Cu3Au-type Ni3Sn: theory against experiment

Volume
- calculated, PET-MAD-S 1.6 (machine-learned potential): 12.55 Å³/atom
- calculated, AM05: 12.38 Å³/atom
- calculated, PET-OMat-S (machine-learned potential): 12.9 Å³/atom
- calculated, PBEsol: 12.43 Å³/atom
- calculated, HSE06: 12.5 Å³/atom
- calculated, LDA: 12.05 Å³/atom
- calculated, SOGGA: 12.32 Å³/atom
- calculated, PBE: 13.02 Å³/atom
- calculated, r²SCAN: 12.54 Å³/atom
- calculated, mBEEF: 12.43 Å³/atom
- calculated, HISS: 12.3 Å³/atom
- calculated, SOGGA11: 13.92 Å³/atom
- calculated, PET-OMAD-S (machine-learned potential): 12.42 Å³/atom
- calculated, r²SCAN+SOC: 12.54 Å³/atom
- measured: 13.03 Å³/atom (diffraction)

Lattice constant a
- calculated, PBE: 3.73 Å
- calculated, PBEsol: 3.678 Å
- calculated, r²SCAN: 3.691 Å
- measured: 3.735 Å (diffraction)